Computed values

Formula & Symmetry & System & Functional & Remark & Result & lab value \\
\hline
Ni$_3$Co$_3$Fe$_2$ & P$\bar{4}$m2, no. 115 & - & EAM (force field) & - & lowest zone-center optical phonon frequency (negative if imaginary) 146.8 cm⁻¹ & - \\
TlNa & Fd$\bar{3}$m, no. 227 & - & PET-MAD-S 1.6 (machine-learned potential) & - & volume per atom 26.3 A^3/atom & volume 26.19 Å³/atom (diffraction) \\
AuAg3 & P-6m2 & - & GGA-PBEsol & - & volume per atom 16.8 A^3/atom & - \\
InBiSnTe$_4$ & - & 2D form & LDA & doubtful & VBM depth below vacuum 4.89 eV & - \\